crystal, symmetry, case, expt., method, remark, result
MgAl3ON3, Pmn21, -, -, r2SCAN, -, density 3.14 g/cm³; energy above competing phases 114 meV/atom; cohesive energy 5.56 eV/atom
ScFe, Pm-3m, "u: 6.2, double counting: fixed, bands: r2scan, kelvin: 600", -, "r2SCAN+DMFT at 600 K with U = 6.2 eV and a fixed double counting, paramagnetic, with an assumed rate for phonons", with mostly assumed scattering, paramagnet's resistivity at 600 K by DMFT 36 μΩ cm
MgSi11C11, P3m1, (11-20) surface, -, PBEsol, -, surface energy 3.03 J/m2
TaW3C4, P-6m2, -, -, r2SCAN, -, formation energy -0.19 eV/atom
Ag2ZnSiTe4, I-4, (110) surface, -, r2SCAN, -, surface energy 0.42 J/m2
Cd3SiAs3, P2/c, -, -, r2SCAN+rVV10, -, magnetic moment 0.00 μB/atom
Mg2Pd2GeTe, P-4m2, -, -, "r2SCAN+rVV10, for the best-conducting or the mean polarisation", -, energy of the lowest plasmon for the best-conducting or the mean polarisation 2.24 eV
La7Pt3, P6_3mc, (10-10) surface, -, r2SCAN, -, surface energy 0.85 J/m2
Dy4MgAl3B16, Pmm2, -, -, r2SCAN, -, phonon-limited resistivity at 300 K along the best direction 6.40 μΩ cm; ratio of the highest to the lowest resistivity by direction 4.84; phonon-limited resistivity at 77 K by Ziman's formula in r2SCAN 0.74 μΩ cm; rise of the phonon-limited resistivity with temperature at 300 K in r2SCAN 0.534 % per K; Drude lifetime of the electrons at 300 K in r2SCAN 22.2 fs; plasma energy in r2SCAN 4.24 eV
Rb3KBa4Ti4Nb4O24, R3m, -, -, r2SCAN, -, density 5.60 g/cm³; energy above competing phases 22 meV/atom; cohesive energy 6.15 eV/atom
MgZn7Te8, F-43m, -, -, "G₀W₀@r2SCAN, before the exciton", -, "theoretical band gap by G0W0, before the exciton 2.61 eV"
rhombohedral BaTiO3, -, -, BaTiO3 (P4mm): electronic permittivity 5.76 (square of refractive index), r2SCAN, -, "electronic permittivity 5.23; lowest optical vibration at Γ 170 cm⁻¹; highest vibration at Γ, with the longitudinal shift 710 cm⁻¹"
YAlSe, P4/nmm, -, -, r2SCAN, -, formation energy -1.17 eV/atom
K2Na2SrFe3P4O16, P21/c, -, -, "a learned potential, harmonic, on a structure that the potential relaxed and DFT didn't", -, "lowest optical phonon at Γ (negative if imaginary) by a learned potential 44 cm⁻¹; highest phonon at Γ without the LO shift by a learned potential 1175 cm⁻¹; lowest phonon among the waves that double the cell (negative if imaginary) by a learned potential 42 cm⁻¹; most imaginary phonon (negative, or 0 if there is none) by a learned potential 0 cm⁻¹; top of the phonon spectrum by a learned potential 1182 cm⁻¹; mean phonon frequency by a learned potential 427 cm⁻¹"
Si11As7, P2/m, temperature: 300, -, r2SCAN, -, lattice thermal conductivity along c at 300 K by the Boltzmann equation in r2SCAN 13.80 W/(m K)
Cu2MnSnO4, P2/m, -, -, r2SCAN, -, largest atomic moment 4.21 μB; magnetisation 0.00 T; lead of parallel spins over the best other order -10 meV per magnetic atom
Ga4SnTe9, P4, -, -, r2SCAN+rVV10, -, formation energy -0.30 eV/atom
Hf7TaNi4, Imma, -, -, r2SCAN, -, shear modulus 50.2 GPa; Young's modulus 135 GPa
LaCu2CmO4, R-3m, -, -, r2SCAN+U, -, density 6.83 g/cm³; energy above competing phases 26 meV/atom
Hg2SbOF6, Fd-3m, -, -, r2SCAN+rVV10, -, "spin polarisation of the current, negative for the minority spin 0.00 %; root-mean-square Fermi velocity 4.94 10⁵ m/s; lowest plasma frequency of any direction 0.85 eV; resistivity times mean free path 359.5 10⁻¹⁶ Ω m²; resistivity times mean free path, along the best axis 359.5 10⁻¹⁶ Ω m²; resistivity times mean free path, along the worst axis 359.5 10⁻¹⁶ Ω m²"
MgSb2Te4, R-3m, "temperature: 600, bands: hse06, carriers: holes, doping: 19", -, strained cells' stresses (r2SCAN+rVV10), -, "longitudinal modulus, as AMSET was given it 59 GPa"
(SF3)(BF4), R3m, -, (SF3)(BF4) (Pnma): volume 13.77 Å³/atom (diffraction), HSE06+D3, -, volume 14.9 Å³/atom
SrIr2Sb2, P4/nmm, -, -, r2SCAN, -, density 10.74 g/cm³; energy above competing phases 24 meV/atom; cohesive energy 4.81 eV/atom; states at Fermi level 0.42 per eV per atom
Li2Ba3Te2F4, I4/mmm, -, -, r2SCAN, -, density 4.88 g/cm³; energy above competing phases 52 meV/atom; cohesive energy 4.60 eV/atom
rock-salt PbSe, Fm-3m, -, "shear modulus 26.2 GPa (isotropic average of measured elastic constants), Young's modulus 65.2 GPa (rock salt, ultrasonic sound velocity)", r2SCAN+rVV10, -, shear modulus 31 GPa; Young's modulus 77 GPa
LaCoS, F-43m, -, -, r2SCAN, -, formation energy -0.74 eV/atom
Ta2VB2, P4/mbm, (201) surface, -, r2SCAN, -, surface energy 3.44 J/m2
Na12HfO6, R-3, -, -, "r2SCAN, from the optical spectrum", -, plasma energy of the free electrons 1.82 eV
ZnAlON, Pna2_1, (120) surface, -, r2SCAN, -, surface energy 1.65 J/m2
KSbTe2, Fd-3m, -, -, r2SCAN, -, magnetic moment 0.00 μB/atom
Ti7O11, C2/m, -, -, r2SCAN, the magnetic order is undecided, largest atomic moment 0.31 μB; magnetisation 0.00 T; size of the spin polarisation at Fermi level 0.00 %
WRe2C, P3m1, -, -, r2SCAN, -, magnetic moment 0.00 μB/atom